First-principles data

When Bi2P2Te2S (#10) is calculated with PBE, the calculated bandgap is 0.00 eV.
We ran HSE06 on YSc2In2N5 (#44) and found that its calculated largest E_g near the Fermi energy is 2.039 eV and its calculated energy gap between occupied and unoccupied states is 2.039 eV.
We ran LDA on Zr2SnGeO8 (I-42m) (remark: doubtful: the cell and its end members may not have kept one structure) and found that its ΔH_mix relative to Zr3GeO8 (I-42m) and Sn3GeO8 (I-42m) is 33.74 meV/atom.
We ran MS2 on the (10-10) surface of NiAs-type VP (P63/mmc) (8.1 Å film) (remark: doubtful) and found that its E_vac − E_F is 4.93 eV.
When a neutral Mg-on-Ge antisite in Mg2TiGeO6 (R3) (40-atom cell) is calculated with LDA, the calculated largest E_g near the Fermi energy is 3.194 eV and the calculated energy gap between occupied and unoccupied states is 0.016 eV.
When a two-dimensional crystal of GeBi2Te4 (#166) (layer count 2) is calculated with r²SCAN+rVV10, the cleaving energy is 0.30 J m⁻².
When a neutral scandium vacancy (V_Sc) in ScCuS2 (#156) (36 atoms per supercell) is calculated with PBE, the average outward relaxation of the first-neighbor shell around the defect is 0.040 angstrom and the maximum displacement of a host atom from its unrelaxed position is 0.089 angstrom.
We ran PBEsol on the (110) surface of TaNO (C2/m) (3.7 Å film) and found that its calculated min. direct gap is 2.412 eV. Experiment gives bulk TaNO (C2/m) a smallest direct gap of 2.59 eV (powder, optical).
We ran TPSS on Ce substituting for Si in β-Si3N4 (P63/m) (1 in 12) (remark: doubtful: it includes the strain energy of another functional's geometry) and found that its ΔE_sub is 3.26 eV.
We ran PBE on 2H-AlP and found that its a is 3.888 angstrom, its unit-cell edge length c is 6.380 angstrom, its theoretical density is 2.305 g/cc, its mean nearest-neighbor separation is 2.382 angstrom and its smallest interatomic separation is 2.382 angstrom. In the lab, AlP (F-43m) shows a density of 2.42 g/cm³.
When the (110) surface of PdNiGe2 (Pmm2) (4.8 Å film) is calculated with LDA (remark: doubtful: it includes the strain energy of another functional's geometry), the specific surface energy is 1.01 J m⁻².
When SnSi2Ge3 (#156) is calculated with PBE, the E_f is 0.08 eV/atom.
We ran PBE on Sn3Te2 (#11) and found that its average volume per atom is 33.3 Å³ per atom.
We ran MACE-MPA-0 (machine-learned potential) on a neutral sulfur vacancy (V_S) (site 4 of 5) in ordered HfSnS3.5Se0.5 (#8) (supercell size: 24 atoms, reference: pure elements) and found that its ΔE_f is 1.21 eV.
When the (10-10) facet of delafossite CuInO2 (slab thickness = 5.7 Å) is calculated with LDA (remark: doubtful: it includes the strain energy of another functional's geometry), the specific surface energy is 1.49 J m⁻².
When a neutral Sn interstitial in SnSi4C5 (I-4m2) (50-atom cell, from the pure elements) is calculated with PBEsol, the ΔE_f is 10.87 eV.
When the (10-10) facet of TiSiC2 (#186) (slab thickness = 14.0 Å) is calculated with PBEsol, the mean nearest-neighbor separation is 1.900 angstrom, the film thickness (nucleus to nucleus) is 13.21 angstrom and the smallest interatomic separation is 1.784 angstrom.
When a thin (100)-oriented layer of InBi (roughly 12 angstroms thick) is calculated with PBEsol, the E_vac − E_F is 4.10 eV.
We ran PBEsol on the (100) facet of LaSi2TaO8 (#119) (slab thickness = 6.9 Å) and found that its specific surface energy is 0.53 J m⁻².
We ran PBE on the (100) facet of orthorhombic PtGe (slab thickness = 8.7 Å) and found that its E_vac − E_F is 4.80 eV.
When a neutral tantalum vacancy (V_Ta) (site 3 of 4) in Ta5NbN6 (#8) (24 atoms per supercell) is calculated with PBEsol, the average outward relaxation of the first-neighbor shell around the defect is 0.104 angstrom and the maximum displacement of a host atom from its unrelaxed position is 0.162 angstrom.
We ran PBEsol on ordered Na0.75Li0.25NbN2 (#166) and found that its theoretical density is 5.069 g/cc, its mean nearest-neighbor separation is 2.181 angstrom, its a is 6.200 angstrom, its unit-cell edge length c is 16.52 angstrom, its average distance from Na to its 6 nearest neighbors is 2.444 angstrom and its average distance from Li to its 6 nearest neighbors is 2.433 angstrom.
When a thin (110)-oriented layer of InSb (~9 Å thick, outermost Sb replaced by P) is calculated with r²SCAN, the ionisation energy is 5.04 eV.
When a two-dimensional crystal of GaTeCl (#58) (layer count 2) is calculated with LDA, the ionisation energy is 6.67 eV.